Computed values

monoclinic benzene (C₆H₆) [P2₁/c, monoclinic]; MVS; average electron effective mass: 1.58 m0
Cs2HI [P4/mbm], +0.5% biaxial strain in the (001) plane; r²SCAN; harmonic mean of the directional hole effective masses: 3.247 m0; energy difference ΔE with respect to the unstrained lattice: 0.100 meV per atom; direction-averaged in-plane stress σip (positive for tension): 0.110 GPa
Cd₃Mg₃S₂Te₄ [P3m1, trigonal]; r²SCAN; softest optical mode frequency at q = 0 (negative if unstable): 21.52 cm⁻¹
orthorhombic BaSi₂; r²SCAN; computed E_gap: 1.04 eV [expt.: band gap = 1.3 eV (orthorhombic, BaSi2 type, 300 K, indirect; one of two listed values)]
MgYAu2 [P63/mmc]; PBEsol; atomic volume: 20.6 Å^3/atom
TiFe₄In [F4̄3m, cubic]; r²SCAN (remark: doubtful); E_form: -0.10 eV atom⁻¹
Ta₂IrAl₃ [P6₃/mmc, hexagonal], under 4 GPa pressure; PBEsol; atomic volume: 14.9 Å^3/atom
CoNi [Pmma, orthorhombic], under 5 GPa pressure; PBEsol; unit cell dimension a: 3.949 angstrom; cell length b: 2.419 angstrom; length of lattice vector c: 4.258 angstrom; D_calc: 9.602 g/cm^3; mean distance to the closest neighbouring atom: 2.406 angstrom; d_min(Co–first shell): 2.404 angstrom
PbZrSe₃ [Pnma, orthorhombic]; PBEsol; computed E_gap: 0.64 eV
PbHfO3 [I4/m], at 5 GPa; PET-MAD-S 1.6 (machine-learned potential); atomic volume: 15.3 Å^3/atom [expt.: PbHfO3 (Pbam) at ambient pressure: volume = 13.97 Å³/atom (diffraction)]
Li₃N [Cmcm, orthorhombic]; PET-OMAD-S (machine-learned potential); total energy with respect to the Pm3̄m structure: -15.67 meV per atom
tungsten bronze K₂LaNb₅O₁₅; PBEsol; harmonic mean of the directional hole effective masses: 2.180 m0
RuCuAl4 [C2/m]; rVV10 (remark: doubtful: it includes the strain energy of another functional's geometry); E_form: -0.34 eV atom⁻¹
Sc₂Co₃Ga [R3̄m, rhombohedral]; MACE-MPA-0 (machine-learned potential) (remark: without LO-TO splitting); highest Γ-point phonon frequency: 306 cm⁻¹
LuIrAl [P-62m], on the lattice of UIrAl; optPBE-vdW; computed E_gap: 0.00 eV
Fe₂CrCSn [P4/mmm, tetragonal], +2% biaxial (001) strain at constant perpendicular cell length; HSE06; DOS near EF (about ±0.2 eV): 0.272 states/eV per atom; spin polarization near the Fermi level: 9.84 %; largest atomic spin magnetic moment: 2.431 μB
SmFe₂C₂ [I4/mmm, tetragonal]; PET-OMat-S (machine-learned potential) (remark: without LO-TO splitting); highest Γ-point phonon frequency: 584 cm⁻¹
KAlTe₂ [C2/c, monoclinic]; HSE06; computed E_gap: 3.00 eV
Hf₂N [I4₁/amd, tetragonal]; r²SCAN; atomic volume: 15.4 Å^3/atom
SrPbGe₂O₆ [Fm3̄m, cubic], +1.5% strain along the [111] axis, no transverse cell relaxation; rVV10; energy difference ΔE with respect to the unstrained lattice: 2.508 meV per atom; tension-positive uniaxial stress: 4.731 GPa
ZrTeSe [P1]; PBEsol; DOS near EF (about ±0.4 eV): 0.340 states/eV per atom
C₆H₁₈SSi₂ [C2/c, monoclinic], under 2 GPa pressure; r2SCAN+rVV10; computed minimum direct energy gap: 5.570 eV
Ce₂SeH₄ [R3̄m, rhombohedral]; r²SCAN; magnetization M: 0.29 μB/atom
Sn₅C₄O [R3̄m, rhombohedral]; r²SCAN; atomic volume: 14.0 Å^3/atom